Simulation summary

PBE run on trigonal SnGe4Si (#156) finished: V/N = 25.9 Å^3/atom
MACE-MPA-0 (machine-learned potential) run on hexagonal lithium hydride (#194) finished: V/N = 9.6 Å^3/atom; vs measured: LiH (Fm-3m): volume = 8.45 Å³/atom (diffraction)
rev-vdW-DF2 run on ZnPbS2 (P4mm) finished: V/N = 22.6 Å^3/atom
PET-MAD-S 1.6 (machine-learned potential) run on monoclinic Sc2TiSiO7 (#8), (001) in-plane biaxial strain of -1.2% finished: V/N = 12.1 Å^3/atom
SevenNet-l3i5 (machine-learned potential) run on Nb3TiSe8 (C2/m) finished: V/N = 22.5 Å^3/atom
PET-MAD-S 1.6 (machine-learned potential) run on SnIn2S2Te2 (I-4m2) finished: V/N = 27.9 Å^3/atom
GFN1-xTB (tight binding) run on monoclinic B6N5P (#8) finished: V/N = 6.9 Å^3/atom
PBE run on orthorhombic NbPtSi2 (#47) finished: V/N = 14.9 Å^3/atom